Simulation summary

[r²SCAN shifted to the HSE06 gap] KYP2O7 [Cmcm, no. 63]: real part of the refractive index for E ∥ a at 589 nm = 1.61, real part of the refractive index for E ∥ b at 589 nm = 1.61, RI at 589 nm (along c) = 1.58
[r2SCAN] La4O4(PO4)Cl [Pmn21, no. 31]: electron effective mass along [010] = 1.2 m_e, electron effective mass along [100] = 1.3 m_e, effective mass of electrons along the crystallographic c axis = 2.5 m_e
[r2SCAN] Rh-Ga-Al compound Rh3Ga2Al2 [R-3m, no. 166]: volume-normalized absorption cross section of a small nanosphere in water (400–700 nm) = 23 μm²/μm³, volume-normalized absorption cross section of a small nanosphere in water (700–1350 nm) = 7.1 μm²/μm³
[r2SCAN] LaCo3Ga2 [P6/mmm]: worst-axis resistivity scaling figure of merit ρ_0 × λ = 28.1 ×10⁻¹⁶ Ω m²
[r²SCAN+rVV10] C6H12Cl6N8O2P6 [P-1, no. 2]: conduction-band effective mass = 4.70 m_e
[r2SCAN] Zr-Co-Ni compound Zr6Co5Ni [Immm, no. 71]: worst-axis resistivity scaling figure of merit ρ_0 × λ = 17.7 ×10⁻¹⁶ Ω m², transport spin polarization P_t = 38 %
[r2SCAN] Ca-Ir-Pt-Al compound Ca2IrPtAl4 [Amm2, no. 38]: real dielectric function ε_1(633 nm) = -8.5, imaginary part of the relative permittivity at 633 nm = 9.3
[r²SCAN+rVV10] Tl2PmDyS4 (thallium promethium dysprosium sulfide) [P2/m, no. 10]: minimum Dy–S interatomic distance = 2.75 Å, minimum Pm–S interatomic distance = 2.81 Å, minimum Tl–S interatomic distance = 3.19 Å
[r2SCAN] CaNbSbO6 [P-31c, no. 163]: ∂E_g/∂p = 11.2 meV/GPa, computed volumetric deformation potential of the energy gap = -1.06 eV, computed slope of the minimum direct gap vs. ln(V/V_0) = -1.10 eV, K = 94.2 GPa
[r²SCAN+rVV10] SnSO4 [Pnma]: elastic constant C44 = 16.1 GPa, elastic constant C55 = 14.4 GPa, elastic constant C66 = 16.3 GPa
[r2SCAN] YPdScSe3 (yttrium palladium scandium selenide) [Cmcm, no. 63]: volume = 21.1 Å³ per atom
[r²SCAN+U] Cu3V4O12 (copper vanadium oxide) [Im-3, no. 204]: imaginary part of the interband dielectric function at 3 eV = 9.0, imaginary part of the interband dielectric function at 5 eV = 5.0
[r2SCAN] AgZn3F8 [Cm]: computed smallest valence-to-conduction band separation at the same k-point = 0.88 eV
[r²SCAN shifted to the HSE06 gap + spin-orbit coupling] SrBi2Se4 (strontium bismuth selenide) [Cmcm, no. 63]: real part of the refractive index for E ∥ a at 589 nm = 4.51, real part of the refractive index for E ∥ b at 589 nm = 4.36, RI at 589 nm (along c) = 4.28
[r²SCAN+rVV10] Rb2PuBr4F2 [C2/m, no. 12]: electron DOS effective mass = 13 m_e, N_C (300 K) = 1.2e+21 cm⁻³, gap to the next-higher conduction band in the same spin channel = 0.05 eV, separation between E_c↑ and E_c↓ = 1.30 eV, valence-band hole effective mass = 1.4 m_e, hole DOS effective mass = 0.94 m_e
[r²SCAN+rVV10] CeCl3·7H2O [P-1]: volume = 10.4 Å³ per atom [measured: volume 10.74 Å³/atom (120 K, diffraction)]